First-principles data

## W₄Se₇S [R3m, rhombohedral], two-dimensional structure, 1 layer
PBE+D3(BJ) results
remark: doubtful
ionization energy: 5.04 eV

## GaAl₃PAs₃ (112̄0) surface [R3m, rhombohedral], 10.0 Å film
DFT (PBE) results
mean NN distance: 2.423 Å
film thickness (nucleus to nucleus): 8.599 Å
smallest interatomic separation: 2.327 Å

## magnesium metastannate, (0001)-oriented slab, about 10 Å thick, with Ca for the outermost Mg
HSEsol results
computed band gap Eg: 3.82 eV

## TaMn₂ (101̄0) surface [P6₃/mmc, hexagonal], 8.2 Å film
DFT (PBEsol) results
remark: doubtful
E_surf: 3.54 J m-2

## Bi2Te3-type indium(III) telluride
PET-OMAD-S (machine-learned potential) results
ΔEf: -0.25 eV per atom
experiment: In2Te3 (F-43m): formation enthalpy -47 kcal/mol (298 K)

## potassium zirconate [Pnma, orthorhombic]
r2SCAN meta-GGA results
ΔEf: -2.73 eV per atom

## Al5P3Sb2 [I-4m2]
DFT (PBEsol) results
ΔEf: -0.32 eV per atom

## TiWGa₆ (010) surface [C2/m, monoclinic], 5.7 Å film
r2SCAN meta-GGA results
density of states N(E) averaged over approximately EF ± 0.2 eV: 0.518 states/eV per atom

## r-boron nitride [R3m, rhombohedral], two-dimensional structure, 3 layers
vdW-DF2 results
CBM effective mass: 0.52 m₀

## α-quartz silica (0001) surface, 5.5 Å film
TPSS results
ionization energy: 8.30 eV
experiment: SiO2 (amorphous): ionisation energy 9.4 eV

## ZrVSi (100) surface [P4/nmm, tetragonal], 11.1 Å film
DFT (PBEsol) results
remark: doubtful: it includes the strain energy of another functional's geometry
E_surf: 2.69 J m-2

## Ti₂Cd (110) surface [I4/mmm, tetragonal], 4.1 Å film
DFT (PBE) results
density of states N(E) averaged over approximately EF ± 0.2 eV: 1.677 states/eV per atom

## TiCoSi (001) surface [Pnma, orthorhombic], 6.9 Å film
DFT (PBE) results
electron work function: 3.83 eV

## Ba₂H₃NO₆ [P6̄2m, hexagonal], point defect V_H⁰, 24-atom cell
DFT (PBEsol) results
average outward displacement of the defect's nearest neighbors: 0.155 Å
maximum change in position of a host atom: 0.155 Å

## V₂AlGaO₆ [R3, rhombohedral]
DFT (PBEsol) results
ΔEf: -2.37 eV per atom

## MoWO₆ [P4mm, tetragonal], point defect V_W⁰, 32-atom cell, from the pure elements
DFT (PBEsol) results
remark: doubtful: it includes the strain energy of another functional's geometry
energy of formation: 18.48 eV

## WZ indium phosphide (101̄0) surface, 7.1 Å film
DFT-LDA results
electron affinity χ: 4.17 eV
experiment: InP (F-43m): electron affinity 4.4 eV (approximate value)

## Ge₂BiSbTe₅ [Cm, monoclinic]
DFT (PBE) results
lattice constant a: 13.74 Å
cell length b: 6.156 Å
c: 9.697 Å
volumetric mass density: 6.257 g/cc
mean NN distance: 2.868 Å
cell angle beta (conventional cell): 133.9 °

## B33 NiTi [Cmcm, orthorhombic]
DFT (PBE) results
atomic volume: 13.8 Å^3/atom
experiment: NiTi (P21/m): volume 13.73 Å³/atom (diffraction)

## PdAsSe [P213]
r2SCAN+rVV10 results
computed band gap Eg: 0.00 eV

## MgHgS2 [P4/mmm], (110) surface, 13.6 Å film
DFT (PBEsol) results
density of states N(E) averaged over approximately EF ± 0.2 eV: 0.217 states/eV per atom

## Fe₃Co₂Ir₂In [Pmmm, orthorhombic]
DFT (PBE) results
net spin moment: 1.62 Bohr magnetons per atom

## LiAlO2 [P41212], (001) surface, 6.3 Å film
PW91 results
ionization energy: 6.40 eV

## chalcopyrite zinc germanium phosphide [I4̄2d, tetragonal]
GLLB-SC results
computed direct band gap: 2.016 eV
experiment: smallest direct gap 2.39 eV (300 K, reflectance spectra)